- (11-20)-oriented SnMgAs2 surface (R3m), thickness t = 8.7 Å: vdW-DF-cx theoretical min. direct gap 0.555 eV
- (100)-oriented Al5PAs4 surface (I-4), thickness t = 8.9 Å: HSE06@PBE theoretical min. direct gap 0.776 eV
- diamond (C), (111) slab, H-terminated 4.1 Å slab: DFT-PBE (remark: doubtful) theoretical min. direct gap 5.075 eV [lab value: bulk C (diamond, Fd-3m): smallest direct gap = 7.3 eV]
- (001)-oriented cubic KBH4 surface (F-43m), thickness t = 10.0 Å: DFT-HSE06 theoretical min. direct gap 6.887 eV
- (11-20)-oriented AlGaInSb3 surface (P3m1), thickness t = 8.9 Å: SCAN theoretical min. direct gap 1.165 eV
- Al2InPAs2 (I-4m2): HSE06@PBE theoretical min. direct gap 2.020 eV
- (010)-oriented Al5P2As2Sb surface (Imm2), thickness t = 8.1 Å: DFT-HSE06 theoretical min. direct gap 1.751 eV
- HfSiC2 (R3m): HSE06@PBE theoretical min. direct gap 2.126 eV
- InScYN3 (Imm2): HSE03 theoretical min. direct gap 2.483 eV
- (100)-oriented Ge4S3Se5 surface (C2), thickness t = 15.3 Å: PBE0@PBE theoretical min. direct gap 2.988 eV
- BiBaO2Cl (Cmcm): DFT-HSE06 theoretical min. direct gap 4.508 eV [lab value: band gap = 3.71 eV (powder, UV-vis diffuse reflectance)]
- (010)-oriented TiZrS4 surface (P2_1/m), thickness t = 7.3 Å: DFT-HSE06 theoretical min. direct gap 1.900 eV
- (110)-oriented GaAs surface, thickness t = 8.0 Å: HSE06@PBE theoretical min. direct gap 1.875 eV [lab value: bulk GaAs (zincblende, F-43m): band gap = 1.43 eV]
- cubic Ag2O (Pn-3m), (111) surface, 5.4 Å film: DFT-HSE06 theoretical min. direct gap 1.595 eV [lab value: bulk Ag2O (Pn-3m): band gap = 1.2 eV]
- BN (P-6m2), 2D sheet, 1L: rev-vdW-DF2 theoretical min. direct gap 4.722 eV [lab value: BN (hexagonal (h-BN), P63/mmc): smallest direct gap = 6.4 eV (film, 300 K, photocurrent spectroscopy)]
- In2AlGaSe2Te2 (Pm), sheet, 1 layer: HSE06@PBE theoretical min. direct gap 1.850 eV